HSE gives Au₂BaP₄ (#70) a volume of 23.4 Å³/atom. Measurements on it find a volume of 22.54 Å³/atom (293 K, diffraction).
r²SCAN gives ZnCd₂BeS₄ (#160) an electron effective mass of 0.22 m_e.
vdW-DF3-opt2 gives NaCd2AlS4 (I-42m) (on the lattice of NaMg2AlS4) a lowest optical phonon at the zone centre (negative if imaginary) of 54.16 cm⁻¹.
HSE gives TiHfMoSi6 (P2) (remark: doubtful: it includes the strain energy of another functional's geometry) a formation energy of -0.52 eV/atom.